ferroelectric LiNbO3; PBEsol (remark: without LO-TO splitting); highest zone-center phonon: 876 cm-1 [observed: LiNbO3 (R-3): highest zone-centre phonon 738 cm⁻¹ (powder, Raman scattering)]
TiMo2Sn [Ama2]; SevenNet-0 (machine-learned potential) (remark: without LO-TO splitting); highest zone-center phonon: 248 cm-1
Ge2La2Se [R-3m, No. 166], in the unit cell of La2Ge2Te; PET-OMAD-S (machine-learned potential) (remark: without LO-TO splitting); highest zone-center phonon: 176 cm-1
F8HfTh [I-4m2, No. 119]; CAM-B3LYP+SOC (remark: without LO-TO splitting); highest zone-center phonon: 567 cm-1
BaLaP2Pd2 [P-3m1, No. 164], under 6 GPa; r2SCAN (remark: without LO-TO splitting); highest zone-center phonon: 307 cm-1
B2NiW2 [Immm, No. 71]; PBEsol (remark: without LO-TO splitting); highest zone-center phonon: 651 cm-1
Ga2InRh [I-4m2, No. 119]; MACE-MPA-0 (machine-learned potential) (remark: without LO-TO splitting); highest zone-center phonon: 166 cm-1
Y2ZrO3 [I4/mmm]; HSE06 (remark: without LO-TO splitting); highest zone-center phonon: 475 cm-1